TlHg3As2Cl3 (Pbcm): theory against experiment

Volume
- expt.: 26.42 Å³/atom (diffraction)
- calculated, r²SCAN+rVV10: 26.2 Å³/atom